DFT results

According to vdW-DF3-opt2, Bi2LaAlO6 (R3) has a volume of 14 Å3/atom.

According to optPBE-vdW, monoclinic Na2ScTiS4 (P2/m, monoclinic) has a volume of 20 Å3/atom.

According to DFT-PBEsol, trigonal Ir5Co7 (P3m1, trigonal) (remark: not the ground state) has a volume of 12 Å3/atom.

At the hybrid DFT (HSE06) level, monoclinic ZnWO4 shows a volume of 11 Å3/atom. Experimentally, it has a volume of 11.03 Å³/atom (diffraction).

At the hybrid DFT (HSE06) level, monoclinic CaCoF5 (C2/m, monoclinic) (ε_biax = -2% in the (001) plane) shows a volume of 14 Å3/atom.

According to DFT-PBEsol, orthorhombic Zr2TiCrN4 (Imma, orthorhombic) has a volume of 10 Å3/atom.

At the DFT-PBEsol level, trigonal WSn4C5 (P3m1, trigonal) shows a volume of 15 Å3/atom.

At the DFT-PBEsol level, tetragonal AgAlTiSe4 (I-4, tetragonal) shows a volume of 25 Å3/atom.

At the DFT-PBEsol level, Sn2Cu5S7 (C2) (+1.2% biaxial strain in the (100) plane) shows a volume of 19 Å3/atom. When unstrained Sn2Cu5S7 (C2) is measured, the volume is 19.59 Å³/atom (293 K, diffraction).

According to DFT (r2SCAN), tetragonal Rb2SbSeCl5 (I4mm, tetragonal) has a volume of 30 Å3/atom.

According to DFT-PBEsol, tetragonal Pb4SbAsBr2 (I-4m2, tetragonal) (ε_biax = +4.5% in the (001) plane) has a volume of 34 Å3/atom.

At the DFT-PBEsol level, Zr3Ni4Ge2Si2 (Immm) (+3% biaxial strain in the (010) plane) shows a volume of 15 Å3/atom.